Calculated properties

At the HISS level, orthorhombic NiSi (Pnma) shows a N(E) within ~0.2 eV of EF of 0.167 states/eV per atom.

According to SCAN+rVV10, rhombohedral HfSn2SiO6 (R3) (remark: doubtful: it includes the strain energy of another functional's geometry) has a ΔEf of -2.54 eV/atom.

At the PBEsol level, trigonal MgPb2S3 (P-3m1) (remark: doubtful) shows a static εr of 56.7.

At the PET-OMAD-S (machine-learned potential) level, tetragonal MoWGeSi3 (P4/mmm) shows a minimum optical phonon frequency ω_min at the Γ point (imaginary modes negative) of 80.44 1/cm.

According to HISS, orthorhombic PbSnTi6 (Amm2) has a N(E) within ~0.4 eV of EF of 0.648 states/eV per atom and a mixing enthalpy with respect to Cmcm Ti3Sn and Cmcm Ti3Pb of 1.597 meV/atom.

According to optB88-vdW+U, tetragonal OsYGe3 (I4mm) has a N(E) within ~0.2 eV of EF of 0.358 states/eV per atom.

According to PBEsol, orthorhombic AgMgCsS2 (Cmme) (-3% isotropic strain within the (010) plane) has a strain-induced change in total energy of 7.853 meV/atom and an average in-plane stress (tensile positive) of -1.661 GPa.

At the r²SCAN level, tetragonal B3N2P (I-4m2) shows a CBM effective mass of 0.43 m₀.

At the vdW-DF3-opt2 level, BaTe (Pm-3m) shows an average volume per atom of 37.0 Å3/atom. In the lab, BaTe (Fm-3m) shows a volume of 42.62 Å³/atom (diffraction).

According to r²SCAN, orthorhombic SnGe5C2 (Cmm2) (remark: without LO-TO splitting) has a highest Γ-point phonon frequency of 549 1/cm.

At the PBEsol level, cubic HgTe (F-43m) (-1.5% [110] uniaxial strain) shows a strain-induced change in total energy of 0.871 meV/atom and a longitudinal stress in uniaxial tension (+) or compression (−) of -0.563 GPa.

According to vdW-DF-cx, trigonal VSi5C6 (P3m1) has a N(E) within ~0.4 eV of EF of 0.186 states/eV per atom, a spin polarisation in the vicinity of the Fermi level of 18.32 % and a highest spin magnetic moment among all atomic sites of 0.637 μB.

At the r²SCAN level, tetragonal In5N4Sb (I-4) shows a minimum optical phonon frequency ω_min at the Γ point (imaginary modes negative) of 74.50 1/cm.

At the PBEsol level, monoclinic Al2GaInSb3As (Cm) shows a computed VBM–CBM gap of 0.00 eV.

According to PET-OMat-S (machine-learned potential), orthorhombic InCuAg2 (Imm2) (remark: doubtful; without LO-TO splitting) has a highest Γ-point phonon frequency of 158 1/cm.

At the PBEsol level, orthorhombic AuIrWV (Pmmm) shows an average volume per atom of 14.6 Å3/atom.

According to PET-OMAD-S (machine-learned potential), cubic perovskite MoBaO3 (Pm-3m) (-1% [111] uniaxial strain) has an average volume per atom of 12.9 Å3/atom.

According to r²SCAN+D3(BJ)-ATM, NbSbP2O10 (P4mm) (remark: doubtful: it includes the strain energy of another functional's geometry) has a ΔEf of -2.31 eV/atom.

At the r²SCAN level, cubic pyrochlore Ta2Ca2O7 (-4.5% [111] uniaxial strain) shows a minimum optical phonon frequency ω_min at the Γ point (imaginary modes negative) of 22.81 1/cm, an average electronic part of the relative permittivity of 4.511, an isotropically averaged refractive index n(λ → ∞) of 2.124 and a Δn (ne − no) of -0.028.

At the HSE06 level, AgCu2AsO4 (Pmn21) shows a computed VBM–CBM gap of 0.59 eV.

According to WC, tetragonal PbAg3Ba (I4mm) has a computed VBM–CBM gap of 0.00 eV.

According to r²SCAN+rVV10, tetragonal ZnPd3Ag2 (P4/mmm) has a ΔEf of -0.28 eV/atom.

According to PBEsol, cubic VAlO4 (F-43m) has a CBM effective mass of 3.29 m₀.

At the r²SCAN+D3(BJ) level, trigonal MoV3S5Se3 (P3m1) (same cell size and shape as W3MoS5Se3) shows an average nearest-neighbour interatomic distance of 2.395 Å and an average distance from the V site to its 6 nearest neighbors of 2.413 Å.